{"compound": "Heusler Mn2VAl", "space_group": "Fm-3m", "method": "DFT (r2SCAN)", "μ_spin(Mn) [μ_B]": 3.31, "experiment": "ordered moment 1.5 μB (for Mn, give or take 0.3, by neutron diffraction)"}
{"compound": "α-MnAs", "method": "RPBE", "μ_spin(Mn) [μ_B]": 3.21, "μ_spin(As) [μ_B]": 0.13, "experiment": "ordered moment 3.5 μB (NiAs type, powder, for Mn, 130 K, magnetic form factor extrapolated to zero scattering vector, neutron diffraction), ordered moment 0.23 μB (NiAs type, for As, induced, antiparallel to Mn moment, neutron diffraction)"}
{"compound": "cubic KMnF3", "method": "r²SCAN0", "μ_spin(Mn) [μ_B]": 4.26, "experiment": "ordered moment 5.1 μB (perovskite, for Mn, neutron diffraction)"}
{"compound": "Heusler Co2MnSi", "space_group": "Fm-3m", "method": "DFT (r2SCAN)", "μ_spin(Mn) [μ_B]": 3.09, "experiment": "ordered moment 3.6 μB (L21, for Mn)"}
{"compound": "columbite MnNb2O6", "method": "r²SCAN+U", "μ_spin(Mn) [μ_B]": 4.21}
{"compound": "MnGa4", "space_group": "Im-3m", "method": "optB88-vdW", "μ_spin(Mn) [μ_B]": 1.20, "experiment": "ordered moment 0.8 μB (for Mn, at 1.5 K, by neutron powder diffraction, on a polycrystal)"}
{"compound": "Heusler Ru2MnSi", "space_group": "Fm-3m", "method": "SCAN", "μ_spin(Mn) [μ_B]": 3.21}
{"compound": "Cu-Mn-In compound Cu2MnIn", "space_group": "Fm-3m", "method": "DFT (r2SCAN)", "μ_spin(Mn) [μ_B]": 3.98}